DFT results

At the HSE12s level, a (110)-oriented CsCl2 surface (#139) (film 10.0 angstroms in thickness) shows an IP of 6.86 eV. At the r²SCAN level, RuPdAs (#216) shows a Poisson's ratio νH in the Hill approximation of 0.339, a polycrystalline longitudinal sound velocity of 5.362 km s⁻¹, a vt (polycrystal) of 2.648 km s⁻¹ and a Debye temperature from elastic constants of 352.6 K. At the PBEsol level, the (100) surface of BaRu2BP (I4mm) (8.0 Å film) shows a mean distance to the closest neighbouring atom of 2.327 Å, a separation of the film's two opposite outermost atomic planes of 6.316 Å and a minimum interatomic distance of 2.018 Å. At the optB86b-vdW level, ScZrS (P4/nmm) shows a density of states within about 0.4 eV of the Fermi energy of 0.849 states/eV per atom. According to r²SCAN, the point defect v_Pt (q = 0) (4-fold site) in SrPt2GaGe (#129) (30-atom simulation cell, with respect to the elemental phases) has a defect formation energy of 1.21 eV. According to PBEsol, TiCoNi4Al4 (Cm) has a frequency of the lowest Γ-point optical mode (negative values denote imaginary frequencies) of 124.5 1/cm. According to rVV10, MgV2O2F8 (#12) has a frequency of the lowest Γ-point optical mode (negative values denote imaginary frequencies) of 41.85 1/cm. According to LDA, the point defect Sn_As in La6As2P3Se (#2) (substitution level 1/6) (remark: doubtful: the average over energy may be far from the value at the Fermi level itself, and can even change the other way) has a density of states within about 0.4 eV of the Fermi energy of 0.231 states/eV per atom. According to HSE06, Cs2CoSeSF (#156) (remark: doubtful: a label or description may not fit the structure that was computed) has a me* of 0.75 m0. At the vdW-DF2 level, the point defect Bi_Te in InSbTe2 (#166) (7.14% Bi-doped) shows a calculated largest energy gap near the Fermi level of 0.303 eV and a calculated E_LUMO − E_HOMO of 0.000 eV. At the PBEsol level, the point defect v_O (q = 0) (site 2 of 4) in ordered Mg0.75Cd0.125Zn0.125O (#12) (32-atom simulation cell, with respect to the elemental phases) shows a defect formation energy of 4.47 eV. At the r²SCAN level, the point defect Si_In (site 5 of 5) in In5AlAs6 (#6) (substitution level 1/10) (remark: doubtful) shows a substitution energy of 1.44 eV. According to HSE06+D3, a 2D form of Ga2SnI6 (#146) (thickness of 2 layers) has a calculated E_gap of 2.89 eV. At the PBEsol level, Fe3GaAl2 (#123) (remark: doubtful: the average over energy may be far from the value at the Fermi level itself, and can even change the other way) shows a spin polarization ratio near the Fermi energy of -58.76 %. According to PBEsol, LaCoBN (#129) (remark: without LO-TO splitting) has a highest phonon wavenumber at q = 0 (without LO–TO splitting) of 923 1/cm. At the PET-OMAD-S (machine-learned potential) level, ordered Mg0.5Zn0.5Pd (#123) shows an incompressibility of 119 GPa. At the r2SCAN+D3(BJ)-ATM level, the point defect v_Pd (q = 0) in Pd2AgCu5 (#139) (32-atom simulation cell, with respect to the elemental phases) shows a defect formation energy of 1.78 eV. According to MS1, a (10-10)-oriented AgCrTe2 surface (#166) (film 4.5 angstroms in thickness) has an E_vac − EF of 4.83 eV. According to HSE06, Zr3Pt2PdAlIn2 (Amm2) has a formation energy from the elements of -1.00 eV/atom. According to EV93, a (010)-oriented AuGaS2 surface (#9) (film 16.8 angstroms in thickness) has an IP of 5.44 eV. At the r²SCAN level, a (11-20)-oriented TiCo2P2 surface (#164) (film 3.6 angstroms in thickness) shows a density of states within about 0.2 eV of the Fermi energy of 0.505 states/eV per atom, a spin polarization ratio near the Fermi energy of -40.50 % and a largest local spin magnetic moment μ_spin of 1.682 μB. According to SevenNet-0 (machine-learned potential), the point defect Pb_Sn (next to 3 Ge and 1 Si) in ordered Sn0.125Ge0.4375Si0.4375 (#6) (substitution level 1/4) has a substitution energy of 0.83 eV. At the SevenNet-l3i5 (machine-learned potential) level, the point defect H_i (q = 0) in Y2GaSi2 (#127) (30-atom simulation cell, with respect to the elemental phases) shows a defect formation energy of -0.19 eV. At the r²SCAN level, a (001)-oriented Ti8Zn surface (#139) (film 3.9 angstroms in thickness) shows an electron affinity χ of 3.63 eV. According to HSE06, a (11-20)-oriented ordered Rb0.8K0.2H surface (#166) (film 4.1 angstroms in thickness) has a calculated E_gap of 3.16 eV. According to HSE06, a (010)-oriented SnTiO3 surface (#11) (film 5.6 angstroms in thickness) has a surface energy σ of 0.61 J m⁻². At the BLYP level, a (10-10) film of Hf2Mn3Fe (about 12 Å thick (on the ordered crystal's own axes), with Co for the outermost Mn) shows a density of states within about 0.2 eV of the Fermi energy of 1.239 states/eV per atom, a spin polarization ratio near the Fermi energy of -5.30 % and a largest local spin magnetic moment μ_spin of 1.653 μB. According to PBEsol+D3(BJ), a (100)-oriented SrCl4 surface (#2) (film 15.3 angstroms in thickness) (remark: doubtful: it includes the strain energy of another functional's geometry) has a surface energy σ of 0.28 J m⁻². At the r2SCAN+rVV10 level, the point defect Ta_Ge in chalcopyrite ZnGeAs2 (substitution level 1/8) shows a calculated largest energy gap near the Fermi level of 0.297 eV and a calculated E_LUMO − E_HOMO of 0.114 eV. Experiment gives undoped ZnGeAs2 (I-42d) a band gap of 1.15 eV. According to PBEsol+D3(BJ), the point defect Mg_Cu in infinite-layer CaCuO2 (12.5% Mg-doped) has a density of states within about 0.4 eV of the Fermi energy of 0.165 states/eV per atom. At the rMS-RPBEl level, a 2D form of YBiO2I2 (remark: doubtful) shows an electron affinity χ of 4.15 eV. At the r²SCAN level, a neutral Si vacancy (site 1 of 3) in Sr2Pt3PdSi4 (P-4m2) (30-atom cell) shows an avg. 1NN radial relaxation around the defect (+ outward, − inward) of 0.101 Å and a largest host-atom relaxation distance of 0.120 Å.